First-principles data

Compound & Space group & System & Method & Result & experiment \\
\hline
TaV2CN2 & P3m1 & - & PBEsol & second-order elastic constant C$_{33}$ 858.1 GPa; second-order elastic constant C$_{44}$ 198.0 GPa; isotropically averaged Drude plasma energy 3.530 eV; Drude ħω_p (ab-plane component) 4.228 eV; ħω_p,c 1.279 eV; mean ρ$_{0}$ × λ over crystal directions 13.24 10⁻¹⁶ Ω m² & - \\
rhombohedral potassium bismuth disulfide & R-3m & - & PBEsol & second-order elastic constant C$_{33}$ 64.72 GPa; second-order elastic constant C$_{44}$ 26.84 GPa; Poisson's ratio from the Hill-averaged bulk and shear moduli 0.255; v$_{L}$ (polycrystal) 3.918 km/s; transverse acoustic velocity v$_{T}$ in polycrystalline form 2.246 km/s; θ$_{D}$ from elastic constants 248.8 K & - \\
trigonal Ta$_{3}$MoC$_{2}$ & P3m1 & - & PBEsol & second-order elastic constant C$_{33}$ 511.8 GPa; second-order elastic constant C$_{44}$ 128.6 GPa; isotropically averaged Drude plasma energy 4.179 eV; Drude ħω_p (ab-plane component) 4.032 eV; ħω_p,c 4.460 eV; mean ρ$_{0}$ × λ over crystal directions 16.91 10⁻¹⁶ Ω m² & - \\
hexagonal lanthanum monophosphide & P6$_{3}$/mmc & - & PBEsol & second-order elastic constant C$_{33}$ 156.6 GPa; second-order elastic constant C$_{44}$ 35.67 GPa; Poisson's ratio from the Hill-averaged bulk and shear moduli 0.282; v$_{L}$ (polycrystal) 4.840 km/s; transverse acoustic velocity v$_{T}$ in polycrystalline form 2.665 km/s; θ$_{D}$ from elastic constants 293.1 K & - \\
trigonal YScAlN$_{3}$ & P3m1 & ε$_{biax}$ = -1% in the (0001) plane & PBEsol & second-order elastic constant C$_{33}$ 453.7 GPa; second-order elastic constant C$_{44}$ 128.9 GPa; strain energy 3.442 meV per atom; mean in-plane stress (negative in compression) -4.743 GPa; Poisson's ratio from the Hill-averaged bulk and shear moduli 0.248; v$_{L}$ (polycrystal) 8.773 km/s & - \\
trigonal Hf$_{2}$TiCN$_{2}$ & P-3m1 & - & PBEsol & second-order elastic constant C$_{33}$ 487.6 GPa; second-order elastic constant C$_{44}$ 202.6 GPa; isotropically averaged Drude plasma energy 5.905 eV; Drude ħω_p (ab-plane component) 6.015 eV; ħω_p,c 5.678 eV; mean ρ$_{0}$ × λ over crystal directions 9.503 10⁻¹⁶ Ω m² & - \\
W4Nb & R-3m & - & PBEsol & second-order elastic constant C$_{33}$ 459.0 GPa; second-order elastic constant C$_{44}$ 146.0 GPa; isotropically averaged Drude plasma energy 7.236 eV; Drude ħω_p (ab-plane component) 7.179 eV; ħω_p,c 7.348 eV; mean ρ$_{0}$ × λ over crystal directions 8.895 10⁻¹⁶ Ω m² & - \\
tetragonal Pt$_{2}$CuAl & P4/mmm & - & PBEsol & second-order elastic constant C$_{33}$ 283.7 GPa; second-order elastic constant C$_{44}$ 114.9 GPa; Poisson's ratio from the Hill-averaged bulk and shear moduli 0.315; v$_{L}$ (polycrystal) 4.889 km/s; transverse acoustic velocity v$_{T}$ in polycrystalline form 2.542 km/s; θ$_{D}$ from elastic constants 355.1 K & - \\
rhombohedral ordered Al$_{0.5}$Ga$_{0.5}$N & R-3m & - & PBEsol & second-order elastic constant C$_{33}$ 591.0 GPa; second-order elastic constant C$_{44}$ 148.5 GPa; Poisson's ratio from the Hill-averaged bulk and shear moduli 0.209; v$_{L}$ (polycrystal) 9.136 km/s; transverse acoustic velocity v$_{T}$ in polycrystalline form 5.543 km/s; θ$_{D}$ from elastic constants 882.0 K & - \\
trigonal B$_{2}$AlP$_{2}$Sb & P3m1 & - & PBEsol & second-order elastic constant C$_{33}$ 257.8 GPa; second-order elastic constant C$_{44}$ 63.51 GPa; Poisson's ratio from the Hill-averaged bulk and shear moduli 0.223; empirical Vickers hardness estimate 10.98 GPa; v$_{L}$ (polycrystal) 7.267 km/s; transverse acoustic velocity v$_{T}$ in polycrystalline form 4.339 km/s & - \\
rhombohedral copper aluminum telluride & R-3m & - & r2SCAN & second-order elastic constant C$_{33}$ 189.5 GPa; second-order elastic constant C$_{44}$ 2.15 GPa; Poisson's ratio from the Hill-averaged bulk and shear moduli 0.383 & - \\
gallium(III) nitride & - & ε$_{biax}$ = -2% in the (0001) plane & PBEsol & second-order elastic constant C$_{33}$ 427.1 GPa; second-order elastic constant C$_{44}$ 87.36 GPa; strain energy 13.90 meV per atom; Poisson's ratio from the Hill-averaged bulk and shear moduli 0.285; v$_{L}$ (polycrystal) 7.547 km/s; transverse acoustic velocity v$_{T}$ in polycrystalline form 4.137 km/s & unstrained GaN (P63mc): C33 398 GPa (single crystal, 300 K), Poisson's ratio 0.183 (298 K), transverse speed of sound 4.44 km/s (from the single-crystal elastic constants); unstrained GaN (wurtzite, P63mc): C44 101 GPa, longitudinal speed of sound 8 km/s \\